Calculated properties

Ca3Si2As4 (#15); DFT-r2SCAN; vibrational free energy at 50 K 36 meV atom⁻¹; vibrational free energy at 100 K 32 meV atom⁻¹; vibrational free energy at 200 K 15 meV atom⁻¹; vibrational free energy at 298 K -12 meV atom⁻¹; vibrational free energy at 600 K -139 meV atom⁻¹; vibrational free energy at 1000 K -365 meV atom⁻¹
BaZn2O3 (#71), electron transport; r²SCAN + SOC; peak thermoelectric power factor per relaxation time at 300 K 2.3 ×10¹⁰ W/(m K² s); peak thermoelectric power factor per relaxation time at 600 K 6.4 ×10¹⁰ W/(m K² s); peak thermoelectric power factor per relaxation time at 900 K 12 ×10¹⁰ W/(m K² s)
BaAlGeF (#129), for T = 600 K; DFT-r2SCAN; 100 × F_cubic/F_harmonic at classical thermal displacements 30; four-phonon percentage of the total scattering rate of heat-carrying phonons 14; wave-like tunneling share of κL in percent 5
mu-Nb6Co7, for T = 600 K; DFT-r2SCAN; phonon frequency below which 50% of the heat is carried 76 cm^-1; phonon frequency below which 90% of the heat is carried 191 cm^-1
AgTiO(AsO4) (#15), p-type conduction; r²SCAN + SOC (remark: The holes are so heavy that they may hop rather than move in bands, which the calculation assumes); Seebeck coefficient α for a doping density of 1e+18/cm³ at 900 K 819 μV/K; Seebeck coefficient α for a doping density of 1e+19/cm³ at 900 K 624 μV/K; Seebeck coefficient α for a doping density of 1e+20/cm³ at 900 K 425 μV/K; Seebeck coefficient α for a doping density of 1e+21/cm³ at 900 K 225 μV/K
Mg2HgTe3 (Cc), electrons; HSE06 + SOC; highest power factor normalised by the relaxation time at 300 K with a Seebeck coefficient of magnitude no less than 100 microvolts per K 1.6 ×10¹⁰ W/(m K² s); highest power factor normalised by the relaxation time at 600 K with a Seebeck coefficient of magnitude no less than 100 microvolts per K 4.2 ×10¹⁰ W/(m K² s); highest power factor normalised by the relaxation time at 900 K with a Seebeck coefficient of magnitude no less than 100 microvolts per K 16 ×10¹⁰ W/(m K² s)
calcite-type manganese carbonate; r²SCAN+U; phonon cutoff frequency 1554 cm^-1; frequency of the highest longitudinal optical (LO) mode at the Γ point 1554 cm^-1; arithmetic mean of the phonon frequencies 550 cm^-1; Debye temperature from the mean lattice vibrational frequency 1054 K; widest gap in the phonon density of states 320 cm^-1; vibrational zero-point energy 102.2 meV atom⁻¹
1T-zirconium disulfide; r²SCAN+rVV10; pressure coefficient dω/dp of the highest optical phonon 2.6 cm-1/GPa; −d ln ω_max/d ln V 0.24; lowest Grüneisen parameter among modes from 50 cm-1 upward 0.24; K 29 GPa; vs experiment: bulk modulus = 32.7 GPa (powder, synchrotron XRD without pressure medium)
SiSeS (Ima2), at 300 K; r²SCAN+rVV10; phonon thermal conductivity (κph) 4.6 W/mK; monoisotopic lattice thermal conductivity 4.7 W/mK; lattice thermal conductivity at a grain size of 100 nm 3.5 W/mK; lattice thermal diffusivity αL 3.5 mm²/s; constant-volume heat capacity 1.34 MJ/(m³ K); heat-capacity-weighted anharmonic phonon linewidth as a percentage of frequency 1.8
V2Fe3Ge2 (#160); DFT-r2SCAN; elastic stiffness constant C11 400 GPa; elastic stiffness constant C12 151 GPa; elastic stiffness constant C13 136 GPa; elastic stiffness constant C33 395 GPa; elastic stiffness constant C44 113 GPa; elastic stiffness constant C14 2.5 GPa
Ag3SnP7 (P21/m); DFT-r2SCAN; conduction-band Fröhlich electron–phonon coupling constant 0.087; electron polaron binding energy 1.7 meV; polaronic electron mass 0.38 m_e; Frohlich coupling strength for holes 0.111; binding energy E_pol of a hole polaron 2.1 meV; hole-polaron mass m_pol 0.59 m_e
SrVO2(PO4) (#14), for T = 300 K; DFT-r2SCAN; a-axis phonon thermal conductivity κph 1.7 W/mK; lattice contribution to the b-axis thermal conductivity 2.2 W/mK; lattice thermal conductivity κl in the c direction 2.5 W/mK
LiF (Fm-3m); DFT-r2SCAN; vibrational free energy at 50 K 62 meV atom⁻¹; vibrational free energy at 100 K 62 meV atom⁻¹; vibrational free energy at 200 K 56 meV atom⁻¹; vibrational free energy at 298 K 42 meV atom⁻¹; vibrational free energy at 600 K -38 meV atom⁻¹; vibrational free energy at 1000 K -200 meV atom⁻¹
Ti2Rh (#139); DFT-r2SCAN; vibrational free energy at 50 K 40 meV atom⁻¹; vibrational free energy at 100 K 38 meV atom⁻¹; vibrational free energy at 200 K 25 meV atom⁻¹; vibrational free energy at 298 K 1 meV atom⁻¹; vibrational free energy at 600 K -111 meV atom⁻¹; vibrational free energy at 1000 K -319 meV atom⁻¹
C8HCsN4O2 (P-1), electrons; r²SCAN + SOC (remark: The electrons are so heavy that they may hop rather than move in bands, which the calculation assumes); peak thermoelectric power factor per relaxation time at 300 K 2.5 ×10¹⁰ W/(m K² s); peak thermoelectric power factor per relaxation time at 600 K 2.7 ×10¹⁰ W/(m K² s); peak thermoelectric power factor per relaxation time at 900 K 2.4 ×10¹⁰ W/(m K² s)
LaCuF6 (#148); r²SCAN and HSE06; maximum polar-mode LO frequency ωLO 587 cm^-1
B1 potassium hydride, for T = 300 K; DFT-r2SCAN; phonon frequency below which 50% of the heat is carried for a grain size of 100 nm 88 cm^-1; phonon frequency below which 90% of the heat is carried for a grain size of 100 nm 120 cm^-1
Ni20Ga3B6 (#225); DFT-r2SCAN; vibrational free energy at 50 K 51 meV atom⁻¹; vibrational free energy at 100 K 49 meV atom⁻¹; vibrational free energy at 200 K 38 meV atom⁻¹; vibrational free energy at 298 K 18 meV atom⁻¹; vibrational free energy at 600 K -83 meV atom⁻¹; vibrational free energy at 1000 K -275 meV atom⁻¹
CaAg2V4O12 (P4/nbm), at 600 K; DFT-r2SCAN; phonon frequency below which 50% of the heat is carried 54 cm^-1; phonon frequency below which 90% of the heat is carried 774 cm^-1
AgC5O3NH4S (#5); DFT-r2SCAN (remark: signs depend on the cell's orientation); SHG tensor component d16 1.06 pm/V; SHG tensor component d14 -0.86 pm/V; SHG tensor component d22 -0.54 pm/V; SHG tensor component d23 0.46 pm/V
SrTa2N4 (#63), p-type conduction; r²SCAN + SOC (remark: The undoped crystal's own electrons and holes change the coefficient by 10 μV/K or more up to 10¹⁸ per cm³ at 600 K and up to 10¹⁹ at 900 K, and the second set's often at heavier doping and lower temperature too. Those values, of which some even have their sign reversed, hang on the gap, and on giving electrons and holes the same relaxation time. r2SCAN usually makes a gap too narrow. HSE06 gives these bands a gap of 1.15 eV); Seebeck coefficient α for a doping density of 1e+18/cm³ at 900 K -149 μV/K; Seebeck coefficient α for a doping density of 1e+19/cm³ at 900 K 269 μV/K; Seebeck coefficient α for a doping density of 1e+20/cm³ at 900 K 382 μV/K; Seebeck coefficient α for a doping density of 1e+21/cm³ at 900 K 195 μV/K
platinum(II) sulfate (#84), for T = 600 K; DFT-r2SCAN; Λ_median of heat-carrying phonons 37 nm; thermal-conductivity-weighted median phonon group velocity 2.3 km s⁻¹; median phonon lifetime (heat-carrying modes) 14 ps
AgCu2PS4 (#31); DFT-r2SCAN; energy of the nonpolar reference structure relative to the polar phase 270 meV atom⁻¹
LaCrRuO6 (P-1); r²SCAN+U and HSE06; maximum polar-mode LO frequency ωLO 744 cm^-1
rhodium(III) sulfide (#60); r²SCAN + SOC (remark: The undoped crystal's own electrons and holes change the coefficient by 10 μV/K or more up to 10¹⁹ per cm³ at 600 K and up to 10²⁰ at 900 K, and the second set's often at heavier doping and lower temperature too. Those values hang on the gap, and on giving electrons and holes the same relaxation time. r2SCAN usually makes a gap too narrow. HSE06 gives these bands a gap of 1.15 eV); undoped electrical conductivity over relaxation time along the a axis at 300 K 0.00031 ×10¹⁸ per Ω m s; undoped electrical conductivity over relaxation time along the a axis at 600 K 0.058 ×10¹⁸ per Ω m s; undoped electrical conductivity over relaxation time along the a axis at 900 K 0.47 ×10¹⁸ per Ω m s; conductivity-to-relaxation-time ratio (undoped, b direction, 300 K) 0.00023 ×10¹⁸ per Ω m s; conductivity-to-relaxation-time ratio (undoped, b direction, 600 K) 0.057 ×10¹⁸ per Ω m s; conductivity-to-relaxation-time ratio (undoped, b direction, 900 K) 0.52 ×10¹⁸ per Ω m s
CaAg2S2 (#164); r²SCAN + SOC; thermopower S (undoped, T = 900 K) -444 μV/K
melilite-type Pr2Be2GeO7; DFT-r2SCAN (remark: signs depend on the cell's orientation); bare electronic contribution to r63 -0.13 pm/V; bare electronic contribution to r41 -0.14 pm/V
La2Br5 (P21/m), at 300 K; r²SCAN+rVV10; Λ_median of heat-carrying phonons 23 nm; thermal-conductivity-weighted median phonon group velocity 1.6 km s⁻¹; median phonon lifetime (heat-carrying modes) 13 ps
BC8 silicon; r²SCAN + SOC (remark: The undoped crystal's own electrons and holes change the coefficient by 10 μV/K or more up to 10²⁰ per cm³ at 300 K, up to 10²⁰ at 600 K and up to 10²⁰ at 900 K, and the second set's often at heavier doping and lower temperature too. Those values, of which some even have their sign reversed, hang on the overlap, and on giving electrons and holes the same relaxation time. r2SCAN can close a real gap. HSE06 gives these bands no gap); S_undoped(300 K) with DOS scattering -52 μV/K; S_undoped(600 K) with DOS scattering -21 μV/K; S_undoped(900 K) with DOS scattering 8 μV/K
anti-K2NiF4-type Ba4As2O; HSE06 + SOC; undoped electrical conductivity over relaxation time along the a axis at 600 K 6.8e-05 ×10¹⁸ per Ω m s; undoped electrical conductivity over relaxation time along the a axis at 900 K 0.0052 ×10¹⁸ per Ω m s; intrinsic σ/τ along c at 600 K 1.6e-05 ×10¹⁸ per Ω m s; intrinsic σ/τ along c at 900 K 0.0013 ×10¹⁸ per Ω m s
HfAuIn (#216), electron transport; HSE06 + SOC; peak thermoelectric power factor per relaxation time at 300 K 10 ×10¹⁰ W/(m K² s); peak thermoelectric power factor per relaxation time at 600 K 28 ×10¹⁰ W/(m K² s); peak thermoelectric power factor per relaxation time at 900 K 50 ×10¹⁰ W/(m K² s)
lithium tetrachloroaluminate (#14), electron transport; HSE06 + SOC; Seebeck coefficient α for a doping density of 1e+18/cm³ at 300 K -398 μV/K; Seebeck coefficient α for a doping density of 1e+19/cm³ at 300 K -207 μV/K; Seebeck coefficient α for a doping density of 1e+20/cm³ at 300 K -67 μV/K